[MS2] orthorhombic PbGeSSe(010) surface (Pmn21), film thickness 11.5 Å: E_vac − E_VBM = 3.56 eV
[HSE03] rhombohedral ordered Cd0.5Zn0.5S(11-20) surface (R3m), film thickness 8.0 Å: E_vac − E_VBM = 6.59 eV
[PBE+D3] rhombohedral Cd3ZnS2Se2(11-20) surface (R3m), film thickness 8.2 Å: E_vac − E_VBM = 5.91 eV
[PBE+D4] Ga6Te3Se2S, two-dimensional structure (remark: doubtful): E_vac − E_VBM = 5.56 eV
[r2SCAN] Cd2SSe (P63mc), (10-10) surface, 7.3 Å film: E_vac − E_VBM = 5.92 eV
[HSE06@PBE] MgGeBr6, sheet: E_vac − E_VBM = 8.01 eV
[r2SCAN] monoclinic ordered MoSe1.25S0.75 (Cm), two-dimensional structure, 2 monolayers (remark: doubtful): E_vac − E_VBM = 5.25 eV
[r2SCAN] trigonal Sn3Se2Te(11-20) surface (P-3m1), film thickness 4.4 Å: E_vac − E_VBM = 4.91 eV
[PBEsol] BN (P-6m2), sheet, 2 layers (remark: doubtful): E_vac − E_VBM = 6.02 eV
[rev-vdW-DF2] rhombohedral SnSb2Te4 (R-3m), two-dimensional structure, 1L: E_vac − E_VBM = 5.08 eV
[r²SCAN+D3(BJ)] rhombohedral LuGaO3(11-20) surface (R3c), film thickness 8.1 Å: E_vac − E_VBM = 6.65 eV
[PBE0@PBE] orthorhombic LiInSe2(010) surface, film thickness 12.8 Å: E_vac − E_VBM = 7.07 eV
[HSE06@PBE] orthorhombic Ta2O5(110) surface (Cmmm), film thickness 3.7 Å: E_vac − E_VBM = 7.92 eV
[PBE0@PBE] 3C-SiC(110) surface (F-43m), slab thickness 7.7 Å, H-passivated: E_vac − E_VBM = 6.11 eV
[PBE+D3(BJ)] rutile SnO2(100) surface (P42/mnm), film thickness 12.0 Å: E_vac − E_VBM = 7.98 eV; vs expt.: SnO2 (rutile, P42/mnm): ionisation energy = 8.5 eV
[PBEsol] layered hexagonal AlN(10-10) surface, film thickness 17.2 Å: E_vac − E_VBM = 4.63 eV; vs expt.: AlN (P63mc): ionisation energy = 9.5 eV (air-exposed epitaxial film, unchanged after sputter and anneal, synchrotron ARUPS)
[LDA] 1T-SnS2, two-dimensional structure, 3 monolayers: E_vac − E_VBM = 6.75 eV; vs expt.: SnS2 (P-3m1): ionisation energy = 6.44 eV (single crystal, 300 K, slight surface contamination, possible band bending, XPS)
[LDA] trigonal ordered Mg0.5Cd0.5S(11-20) surface (P3m1), film thickness 6.1 Å: E_vac − E_VBM = 6.32 eV
[LDA] orthorhombic Si2CGe(100) surface (Pmn21), film thickness 8.6 Å: E_vac − E_VBM = 4.97 eV
[BLYP] rhombohedral ordered Mg0.5Zn0.5O(11-20) surface (R3m), film thickness 4.8 Å: E_vac − E_VBM = 5.30 eV
[r2SCAN] theta-Al2O3(100) surface, film thickness 17.4 Å: E_vac − E_VBM = 7.12 eV
[PBEsol] rhombohedral KTiSe2(11-20) surface (R3m), film thickness 7.5 Å: E_vac − E_VBM = 2.33 eV
[r2SCAN] trigonal SnGeSi(11-20) surface (P3m1), slab thickness 4.2 Å, H-passivated: E_vac − E_VBM = 5.09 eV
[HSEsol] 4H-Ge(0001) surface, slab thickness 6.7 Å, H-passivated: E_vac − E_VBM = 5.05 eV
[r2SCAN] γ-Y2Si2O7(010) surface, film thickness 16.2 Å: E_vac − E_VBM = 6.72 eV
[HSE06@PBE] alpha-LiAlO2(11-20) surface, film thickness 5.7 Å: E_vac − E_VBM = 7.33 eV
[PBE0@PBE] trigonal GaAl2Sb3(11-20) surface (P3m1), film thickness 8.8 Å: E_vac − E_VBM = 5.43 eV
[PBEsol] rhombohedral Al2CTe(11-20) surface (R3m), film thickness 11.0 Å: E_vac − E_VBM = 4.64 eV
[HSE06] orthorhombic ordered Hf0.5Ti0.5O2(100) surface (Pmn21), film thickness 7.8 Å: E_vac − E_VBM = 8.45 eV
[HSEsol] TlBiTe2, film, in (11-20) orientation,, thickness ~11 Å, Lu replacing the outermost Bi atoms: E_vac − E_VBM = 4.75 eV
[r²SCAN+rVV10] GeSb2Se4 (R3m), sheet, 1 layer (remark: doubtful): E_vac − E_VBM = 4.98 eV
[PBEsol] trigonal Mg3P2(11-20) surface (P-3m1), film thickness 12.4 Å: E_vac − E_VBM = 4.32 eV